{"formula": "Li3Ca2PN4", "sg": "P2_1, #4", "case": "(110)-oriented surface", "xc": "r2SCAN", "remark": "may be polar", "surface energy [J/m²]": 1.17}
{"formula": "Li5InTe3", "sg": "Pnma", "xc": "r²SCAN+rVV10", "volume [Å³ per atom]": 23.4}
{"formula": "Sr2Mn2O5", "sg": "Pbam, #55", "xc": "r2SCAN", "largest atomic moment [μB]": 3.06, "magnetisation [T]": 0.00, "lead of parallel spins over the best other order [meV per magnetic atom]": -82, "measured": "ordered moment = 3.44 μB (for Mn, 20 K, neutron powder diffraction)"}
{"formula": "B2SO6", "sg": "C2, #5", "xc": "r²SCAN+rVV10", "density [g/cm³]": 3.07, "energy above competing phases [meV/atom]": 64, "cohesive energy [eV/atom]": 5.58}